HSE06 run on MgZnGaS3Cl [Pc, #7] finished: volume = 22.2 Å³/atom
B3LYP run on Ni2In2O7 [Fd-3m, #227] finished: volume = 10.2 Å³/atom
r²SCAN run on LiNb2O4H [R-3m, #166] finished: volume = 9.4 Å³/atom
r2SCAN+rVV10 run on Th4Al3 [I-43d, #220] finished: volume = 28.0 Å³/atom
r²SCAN run on Cu2Si [I4/mmm] finished: volume = 12.1 Å³/atom
r²SCAN run on MnNiAl2 [P4/mmm, #123] finished: volume = 12.7 Å³/atom
PBEsol run on NbCoAl [Cmcm, #63] finished: volume = 13.6 Å³/atom
r²SCAN run on YNiSb2 [P4/nmm, #129] finished: volume = 22.3 Å³/atom
r²SCAN run on Ba4Nb9O16 [I4/mmm] finished: volume = 13.9 Å³/atom
r²SCAN run on Nd11Se8S8 [P-4, #81] finished: volume = 25.1 Å³/atom
LDA run on nickel selenide (NiSe) [Cmcm, #63] finished: volume = 15.3 Å³/atom [measured: NiSe (P63/mmc): volume 15.55 Å³/atom (diffraction)]
r²SCAN run on CrMn4Si2 [P4/nmm] finished: volume = 12.7 Å³/atom